KGe2Cl5 (I4/mcm) by HSE06 -> computed minimum direct energy gap 3.62 eV, computed energy gap including spin-orbit interaction 3.49 eV
lithium iodide (LiI) (P6₃/mmc, No. 194) by r²SCAN+rVV10 -> computed minimum direct energy gap 5.18 eV, computed energy gap including spin-orbit interaction 4.76 eV; vs expt.: LiI (Fm-3m): optical gap 5.94 eV (lowest exciton peak), band gap 6.0 eV
yttrium gold oxide (YAu₂O₄) (C2/c, No. 15) by HSE06 -> computed minimum direct energy gap 1.97 eV, computed energy gap including spin-orbit interaction 1.84 eV
thallium lead chloride (Tl₃PbCl₅) (P4₁, No. 76) by r²SCAN+rVV10 -> computed minimum direct energy gap 3.45 eV, computed energy gap including spin-orbit interaction 2.93 eV
rubidium magnesium indium bromide (Rb₂Mg₂InBr₇) (I4/mmm, No. 139) by r²SCAN+rVV10 -> computed minimum direct energy gap 4.37 eV
K₅HCl₄ (Immm, No. 71) by HSE06 -> computed minimum direct energy gap 5.29 eV, computed energy gap including spin-orbit interaction 4.82 eV
Hf-Zr-Ni-Bi compound Hf₂ZrNi₄Bi₄ (I4̄2m, No. 121) by HSE06 -> computed minimum direct energy gap 1.17 eV, computed energy gap including spin-orbit interaction 0.62 eV, computed minimum direct band gap with spin-orbit coupling 1.08 eV
Sr3P2S8 (P-3m1) by HSE06 -> computed minimum direct energy gap 2.68 eV, computed energy gap including spin-orbit interaction 2.67 eV